DFT results

| formula | symmetry | case | method | remark | result | lab value |
|---|---|---|---|---|---|---|
| ordered W0.25Mo0.75S2 | P-6m2, #187 | -0.5% isotropic strain within the (0001) plane | PBE+D3(BJ) | - | lattice constant a 3.134 Å; lattice constant c 24.21 Å; density 5.873 g/cm³; mean distance to the nearest neighbour 2.398 Å; shortest distance from W to its first shell of neighbours 2.403 Å; longest distance from W to its first shell of neighbours 2.403 Å | - |
| Sr2BiNbO6 | P4/mmm, #123 | - | DFT (PBE) | - | lattice constant a 4.277 Å; lattice constant c 8.508 Å; density 6.116 g/cm³; mean distance to the nearest neighbour 2.244 Å | - |
| RbPb2PBr2 | P-6m2, #187 | +2% isotropic strain within the (0001) plane | DFT (PBE) | - | lattice constant a 4.387 Å; lattice constant c 12.39 Å; density 5.554 g/cm³; mean distance to the nearest neighbour 3.214 Å; shortest distance from Br to its first shell of neighbours 3.391 Å; longest distance from Br to its first shell of neighbours 3.402 Å | - |
| Na4Cr6TlO12 | P-1, #2 | - | PBE+U | - | lattice constant a 6.086 Å; lattice constant b 7.239 Å; lattice constant c 7.320 Å | - |
| TaVSe5 | I4mm, #107 | at a pressure of 1.5 GPa | DFT (PBE) | - | lattice constant a 6.645 Å; lattice constant c 11.48 Å; density 4.106 g/cm³; mean distance to the nearest neighbour 2.339 Å; shortest distance from V to its first shell of neighbours 2.284 Å; longest distance from V to its first shell of neighbours 2.362 Å | - |
| WGeSiO6 | P2, #3 | +1.5% strain applied along the [001] axis | DFT (PBE) | - | lattice constant a 4.698 Å; lattice constant b 6.435 Å; lattice constant c 5.419 Å; density 4.248 g/cm³; mean distance to the nearest neighbour 1.706 Å; shortest distance from Si to its first shell of neighbours 1.639 Å | - |
| Sb3InO4S2 | Amm2 | at 8 GPa | DFT (PBEsol) | - | lattice constant a 5.074 Å; lattice constant b 5.076 Å; lattice constant c 11.28 Å; density 6.952 g/cm³; mean distance to the nearest neighbour 2.283 Å; mean distance from the S site to its first shell of neighbours 3.187 Å | - |
| CaTi2O5 | Pmmn | - | DFT (PBE) | - | lattice constant a 3.615 Å; lattice constant b 11.77 Å; lattice constant c 5.047 Å; density 3.339 g/cm³; mean distance to the nearest neighbour 1.893 Å; shortest distance from Ti to its first shell of neighbours 1.721 Å | - |
| HfTi2VO8 | Pmmm, #47 | - | DFT (PBE) | - | lattice constant a 3.037 Å; lattice constant b 6.588 Å; lattice constant c 6.635 Å; density 5.668 g/cm³; mean distance to the nearest neighbour 1.969 Å; shortest distance from O to its first shell of neighbours 1.922 Å | - |
| ε-Ti2N | - | -1.6% isotropic strain within the (001) plane | DFT (r2SCAN) | - | lattice constant a 4.864 Å; lattice constant c 3.052 Å; density 5.048 g/cm³; mean distance to the nearest neighbour 2.038 Å; shortest distance from Ti to its first shell of neighbours 2.038 Å; longest distance from Ti to its first shell of neighbours 2.072 Å | unstrained Ti2N (P42/mnm): density = 4.913 g/cm³ (X-ray density); unstrained Ti2N (β, TiO2 type, P42/mnm): a = 4.946, c = 3.03 Å |
| Ga4B3P7 | Cm, #8 | +3% strain applied along the [001] axis | DFT (PBE) | - | lattice constant a 15.86 Å; lattice constant b 3.552 Å; lattice constant c 9.093 Å; density 3.725 g/cm³; mean distance to the nearest neighbour 2.128 Å; shortest distance from Ga to its first shell of neighbours 2.294 Å | - |
| ClF3 | Cmc21, #36 | - | rev-vdW-DF2 | doubtful | lattice constant a 5.382 Å; lattice constant b 7.304 Å | - |
| W2MoS6 | - | isolated sheet | DFT (PBEsol) | - | lattice constant a 3.143 Å; lattice constant b 16.33 Å; mean distance to the nearest neighbour 2.395 Å; height between the outermost atoms 3.135 Å; shortest distance from S to its first shell of neighbours 2.390 Å; longest distance from S to its first shell of neighbours 2.401 Å | - |
| Al2B3N3P2 | Cm, #8 | at a pressure of 5 GPa | DFT (r2SCAN) | - | lattice constant a 9.693 Å; lattice constant b 3.042 Å; lattice constant c 7.487 Å; density 3.204 g/cm³; mean distance to the nearest neighbour 1.702 Å | - |
| Zn2SeS | P-4m2 | -1% biaxial strain in the (001) plane | DFT (PBEsol) | - | lattice constant a 3.849 Å; lattice constant c 5.563 Å; density 4.872 g/cm³; mean distance to the nearest neighbour 2.353 Å; shortest distance from Se to its first shell of neighbours 2.419 Å; longest distance from Se to its first shell of neighbours 2.419 Å | - |
| Sr2Pr2Fe4O11 | Cmmm, #65 | - | PBE+U | - | lattice constant a 7.972 Å; lattice constant b 15.67 Å; lattice constant c 3.901 Å | - |
| IrPdGe | P4/nmm, #129 | - | DFT (PBEsol) | - | lattice constant a 3.837 Å; lattice constant c 6.276 Å; density 13.35 g/cm³; mean distance to the nearest neighbour 2.418 Å | - |
| InBiGaAlSb4 | Aem2, #39 | -3% isotropic strain within the (100) plane | DFT (r2SCAN) | - | lattice constant a 9.432 Å; lattice constant b 8.807 Å; lattice constant c 12.86 Å; density 5.643 g/cm³; mean distance to the nearest neighbour 2.728 Å; shortest distance from Ga to its first shell of neighbours 2.653 Å | - |
| Ge3Si | R3m | - | DFT (r2SCAN) | - | lattice constant a 3.965 Å; lattice constant c 19.42 Å; density 4.634 g/cm³; mean distance to the nearest neighbour 2.413 Å | - |
| AuIn3 | C2/m, #12 | - | DFT (PBEsol) | - | lattice constant a 6.164 Å; lattice constant b 3.559 Å; lattice constant c 8.796 Å; density 9.632 g/cm³; mean distance to the nearest neighbour 2.872 Å; β of the conventional cell 104.6 ° | - |
| Cs6ZnSnS6 | Cm, #8 | +2.4% isotropic strain within the (100) plane | DFT (PBEsol) | - | lattice constant a 9.000 Å; lattice constant b 14.01 Å; lattice constant c 8.372 Å; density 3.820 g/cm³; mean distance to the nearest neighbour 2.786 Å; shortest distance from Sn to its first shell of neighbours 2.394 Å | - |
| Cr2AlAs | P21 | +3% biaxial strain in the (100) plane | DFT (PBEsol) | - | lattice constant a 4.564 Å; lattice constant b 4.856 Å; lattice constant c 4.893 Å; density 6.311 g/cm³; mean distance to the nearest neighbour 2.405 Å; shortest distance from Al to its first shell of neighbours 2.501 Å | - |
| TiMoS4 | P-6m2, #187 | -3% isotropic strain within the (0001) plane | r2SCAN+D3(BJ) | - | lattice constant a 3.146 Å; lattice constant c 12.28 Å; density 4.292 g/cm³; mean distance to the nearest neighbour 2.388 Å; shortest distance from Ti to its first shell of neighbours 2.381 Å; longest distance from Ti to its first shell of neighbours 2.381 Å | - |
| VNbO4 | P21, #4 | - | DFT (r2SCAN) | - | lattice constant a 5.577 Å; lattice constant b 4.692 Å; lattice constant c 5.579 Å; density 5.208 g/cm³; β of the conventional cell 114.8 ° | - |
| Mg4Zn3O7 | Cm, #8 | -1.5% strain applied along the [001] axis | DFT (PBEsol) | - | lattice constant a 13.06 Å; lattice constant b 3.011 Å; lattice constant c 7.228 Å; density 5.094 g/cm³; mean distance to the nearest neighbour 2.099 Å; shortest distance from Mg to its first shell of neighbours 2.088 Å | - |
| ordered Sn0.5Si1.5GeC | Amm2, #38 | - | DFT (PBEsol) | - | lattice constant a 3.797 Å; lattice constant b 6.357 Å; lattice constant c 10.80 Å; density 4.743 g/cm³; mean distance to the nearest neighbour 2.068 Å; shortest distance from Si to its first shell of neighbours 1.884 Å | - |
| wurtzite AlSb | - | -1.5% isotropic strain within the (0001) plane | DFT (PBEsol) | - | lattice constant a 4.284 Å; lattice constant c 7.213 Å; density 4.308 g/cm³; mean distance to the nearest neighbour 2.644 Å; shortest distance from Al to its first shell of neighbours 2.644 Å; longest distance from Al to its first shell of neighbours 2.672 Å | unstrained AlSb (cubic, F-43m): density = 4.26 g/cm³ (298 K) |
| tetragonal BaTiO3 | P4mm | - | DFT (PBEsol) | - | lattice constant a 3.968 Å; lattice constant c 4.070 Å; density 6.044 g/cm³; mean distance to the nearest neighbour 2.089 Å; shortest distance from Ti to another atom 1.840 Å | a = 3.99, c = 4.023 Å (298 K, diffraction), density = 5.9 g/cm³ |
| ordered BaHf0.5Ti0.5Se3 | P-3m1, #164 | +2% strain applied along the [0001] axis | DFT (PBEsol) | - | lattice constant a 6.997 Å; lattice constant c 6.211 Å; density 6.147 g/cm³; mean distance to the nearest neighbour 2.763 Å; shortest distance from Ba to its first shell of neighbours 3.499 Å; longest distance from Ba to its first shell of neighbours 3.780 Å | - |
| GaAlO3 | Cm, #8 | -0.8% isotropic strain within the (100) plane | DFT (PBEsol) | - | lattice constant a 12.14 Å; lattice constant b 2.960 Å; lattice constant c 5.692 Å; density 4.836 g/cm³; mean distance to the nearest neighbour 1.824 Å; shortest distance from O to its first shell of neighbours 1.776 Å | - |
| K2CdSe2O6 | R-3m | +0.5% biaxial strain in the (0001) plane | DFT (PBE) | - | lattice constant a 5.826 Å; lattice constant c 19.33 Å; density 3.896 g/cm³; mean distance to the nearest neighbour 1.996 Å; shortest distance from O to its first shell of neighbours 1.730 Å; longest distance from O to its first shell of neighbours 1.730 Å | unstrained K2CdSe2O6 (R-3m): a = 5.697, c = 18.949 Å (298 K, diffraction) |
| ordered Cd0.2Zn0.8S | P3m1, #156 | +1% isotropic strain within the (0001) plane | DFT (r2SCAN) | - | lattice constant a 3.901 Å; lattice constant c 31.78 Å; density 4.237 g/cm³; mean distance to the nearest neighbour 2.354 Å; shortest distance from S to its first shell of neighbours 2.328 Å; longest distance from S to its first shell of neighbours 2.537 Å | - |